How well do first-principles methods describe Ag2VO(P2O7) (P21/c)?

Volume: calculated: r2SCAN+U 12.56 Å³/atom | experiment: 12.59 Å³/atom (diffraction); 12.59 Å³/atom (25 K, diffraction)